In2SeS [P3m1] | r2SCAN (remark: doubtful: it includes the strain energy of another functional's geometry) | ΔHf -0.68 eV/atom
ordered In0.5Ga0.5Sb [Cm], P1 ordering | MACE-MPA-0 (machine-learned potential) | ΔHf -0.13 eV/atom
Ba3Ca2Bi3 [P-4m2] | MACE-MPA-0 (machine-learned potential) | ΔHf -0.65 eV/atom
WTiSi2 [Pmc21] | PET-OMat-S (machine-learned potential) | ΔHf -0.39 eV/atom
γ-Si3N4 [Fd-3m] | PBE | ΔHf -0.95 eV/atom [experiment: formation enthalpy = -1.149 eV/atom (powder, oxide melt drop solution calorimetry)]
PtNi [R-3m] | rVV10 (remark: doubtful: it includes the strain energy of another functional's geometry) | ΔHf 0.01 eV/atom [experiment: PtNi (P4/mmm): formation enthalpy = -19 kJ/mol, or -0.096 eV/atom (298 K, calorimetry)]
WMo3SSe7 [P3m1] | rev-vdW-DF2 (remark: doubtful: it includes the strain energy of another functional's geometry) | ΔHf -0.66 eV/atom
Gd4Pd3Bi8 [P-4m2] | PBE+U | ΔHf -0.61 eV/atom
Sr2ZrTiO6 [P4mm] | PBE | ΔHf -3.20 eV/atom
Cd3MnS4 [Amm2] | PBEsol (remark: doubtful: it includes the strain energy of another functional's geometry) | ΔHf -0.60 eV/atom
Li2AgBr3 [C2/m] | BLYP | ΔHf -1.41 eV/atom
Ga4Sb3Bi [Amm2] | PET-OMAD-S (machine-learned potential) | ΔHf -0.07 eV/atom
K2CdF2Cl2 [P4/mmm] | PET-MAD-S 1.6+D3(BJ) (machine-learned potential) | ΔHf -2.38 eV/atom
ordered In0.125Ga0.875P [P3m1] | PET-MAD-S 1.6+D3(BJ) (machine-learned potential) | ΔHf -0.47 eV/atom
Al3Sb2As [P3m1] | LDA | ΔHf -0.26 eV/atom
Cs2TlVF6 [R-3m] | PBE+U | ΔHf -2.97 eV/atom
ordered Mg0.5Hg0.5S [P-4m2] | PET-MAD-S 1.6+D3(BJ) (machine-learned potential) | ΔHf -0.99 eV/atom
Sr2HfTiO6 [P4/m] | PBEsol | ΔHf -3.36 eV/atom
Fe7Co5Ni2 [P2/m] | PBEsol | ΔHf 0.01 eV/atom
Ba2HgSnH8 [P4mm] | PBE+D3(BJ) | ΔHf -0.14 eV/atom
Al3As2Sb [P3m1] | r²SCAN+rVV10 | ΔHf -0.44 eV/atom
Ti2GeSi [P4/mmm] | r2SCAN (remark: doubtful: it includes the strain energy of another functional's geometry) | ΔHf -0.48 eV/atom
NbPtSi2 [Pmmm] | PBEsol | ΔHf -0.55 eV/atom
LaAlO3 [P3m1] | revPBE (remark: doubtful: it relaxed to a cell whose proportions differ from the given one's by over 8%) | ΔHf -2.56 eV/atom [experiment: La2Al2O6 (R-3c): formation enthalpy = -3588 kJ/mol (298 K)]
PbTiO2Se [Pmm2] | PBEsol | ΔHf -1.72 eV/atom
ordered Ga0.8Al0.2N [I-4] | PET-MAD-S 1.6+D3(BJ) (machine-learned potential) | ΔHf -0.91 eV/atom
Pb2Cd2SnTe5 [R3m] | r2SCAN | ΔHf -0.41 eV/atom
CaPbNb2O6 [Amm2] | LDA (remark: doubtful: it includes the strain energy of another functional's geometry) | ΔHf -2.70 eV/atom
In2GaAlSb4 [P-4m2] | PBE+D3 | ΔHf -0.13 eV/atom
spinel MgGa2O4 [Fd-3m] | PBE | ΔHf -2.13 eV/atom
NiAl2B6 [C2/m] | PW91 (remark: doubtful: it includes the strain energy of another functional's geometry) | ΔHf -0.05 eV/atom
Tb2NiB10 [Pbam] | PBE | ΔHf -0.52 eV/atom